{"formula": "η-Sn4Au (110)", "sg": "Ccce, No. 68", "case": "11.5 Å film", "xc": "DFT (r2SCAN)", "work function [eV]": 4.24}
{"formula": "rock-salt ZrC (001)", "sg": "Fm-3m, No. 225", "case": "9.3 Å film", "xc": "DFT-LDA", "work function [eV]": 4.35, "experiment": "ZrC (Fm-3m): work function = 3.8 eV"}
{"formula": "CdO", "case": "(110) slab, about 8 Å thick, with Hg for the outermost Cd", "xc": "DFT (PBE)", "work function [eV]": 5.42}
{"formula": "AgAl", "sg": "R-3m", "case": "(11-20) surface, 4.4 Å film", "xc": "r²SCAN+SOC", "work function [eV]": 4.55}
{"formula": "Pt2GeSi", "case": "(100) film, about 8 Å thick ({110} on the underlying tetragonal axes)", "xc": "PW91", "work function [eV]": 4.97}
{"formula": "SnTiSe4", "sg": "C2/m, No. 12", "case": "2D form, 2 layers", "xc": "rev-vdW-DF2", "work function [eV]": 6.03}
{"formula": "WTaSi4 (010)", "sg": "Cmmm, No. 65", "case": "11.9 Å film", "xc": "PW91", "work function [eV]": 4.32}
{"formula": "B2 NiAl", "sg": "Pm-3m", "case": "(110) surface, 12.3 Å film", "xc": "DFT (PBEsol)", "work function [eV]": 4.85, "experiment": "work function = 4.8 eV (single crystal, (110) face)"}
{"formula": "Ti2HfC3 (10-10)", "sg": "P-3m1, No. 164", "case": "8.2 Å film", "xc": "revPBE", "work function [eV]": 3.51}
{"formula": "epsilon-TaN (10-10)", "sg": "P-62m, No. 189", "case": "16.5 Å film", "xc": "DFT (PBE)", "work function [eV]": 4.38, "experiment": "TaN (phase not stated): work function = 4.3 eV (film, approximate, gate metal)"}
{"formula": "InZnNiSb (11-20)", "sg": "P3m1, No. 156", "case": "8.5 Å film", "xc": "DFT (PBE)", "work function [eV]": 4.38}
{"formula": "Zn4AuY (11-20)", "sg": "P6/mmm, No. 191", "case": "4.4 Å film", "xc": "DFT (PBEsol)", "work function [eV]": 3.52}
{"formula": "Zn3Mn (0001)", "sg": "P6_3/mmc, No. 194", "case": "8.7 Å film", "xc": "AM05", "work function [eV]": 4.30}
{"formula": "MoW3 (010)", "sg": "Cmmm, No. 65", "case": "4.5 Å film", "xc": "DFT (r2SCAN)", "work function [eV]": 4.60}
{"formula": "FeAs2", "case": "(100) film, about 10 Å thick, with P for the outermost As", "xc": "DFT-LDA", "work function [eV]": 4.96}
{"formula": "face-centered tetragonal In (100)", "case": "8.4 Å film", "xc": "WC", "work function [eV]": 3.95, "experiment": "In (I4/mmm): work function = 4.12 eV"}